Computed values

## zinc-blende BP (F-43m)
DFT-PBEsol results
volume per atom: 11.6 Å^3/atom
measured: volume = 11.68 Å³/atom (diffraction)

## Mg1 N2 Si1 (No. 156)
SevenNet-0 (machine-learned potential) results
volume per atom: 11.2 Å^3/atom